Calculated properties

formula; space group; system; method; remark; result; experimental value
AlAs3BGa; No. 44; -; MACE-MPA-0 (machine-learned potential); -; bulk elastic modulus 76 GPa; -
GaAl2Sb3; C2221; -; CAM-B3LYP; -; calculated Eg (direct) 3.792 eV; -
As3Ga7P4; No. 160; -; r²SCAN+SOC; doubtful: it includes the strain energy of another functional's geometry; formation energy from the elements -0.49 eV per atom; -
Al3B4N7; No. 160; -; PBEsol; -; "hole eff. mass (directional harmonic avg.) 0.955 m₀; Hill shear modulus 161.0 GPa; Hill Young's modulus EH 402.1 GPa; second-order elastic constant C11 485.8 GPa; second-order elastic constant C12 164.9 GPa"; -
Ag2MgS4Si; No. 121; -; HSE06; without LO-TO splitting; highest phonon wavenumber at q = 0 (without LO–TO splitting) 515 cm-1; -
GeO8Pb3; No. 115; -; r2SCAN; -; V/N 14.6 Å³/atom; -
CdRhScZn3; No. 160; -; AM05; -; V/N 15.4 Å³/atom; -
Co7Ti; No. 225; -; PBEsol+SOC; doubtful; "density of states N(E) averaged over approximately EF ± 0.2 eV 1.273 states/eV per atom; largest atomic spin magnetic moment 1.656 μ_B; maximum absolute local orbital moment 0.076 μ_B"; -
F4S3SeZn4; No. 1; -; r²SCAN+D3(BJ); -; electron effective mass 0.65 m₀; -
CdSeTe4Zn4; No. 160; -2.4% (10-10) biaxial strain; HISS; -; "calculated Eg (direct) 1.559 eV; ΔE vs. the undeformed cell 10.07 meV atom⁻¹; average of the two in-plane principal stresses (tension taken as positive) -2.397 GPa"; -
KAuBr2; P63/mmc; on the lattice of KAuCl2; HISS+SOC; without LO-TO splitting; highest phonon wavenumber at q = 0 (without LO–TO splitting) 280 cm-1; -
tetragonal LaO4V; No. 141; pressurized to 1.5 GPa; r2SCAN; -; "cell parameter a 7.427 Å; c-axis lattice parameter 6.530 Å; crystallographic density Dx 4.681 g/cm³; mean nearest-neighbour distance 1.833 Å; minimum first-shell distance around La 2.456 Å; maximum first-shell La–neighbour separation r_max 2.548 Å"; LaO4V (I41/amd) at ambient pressure: a = 7.457, c = 6.548 Å (powder)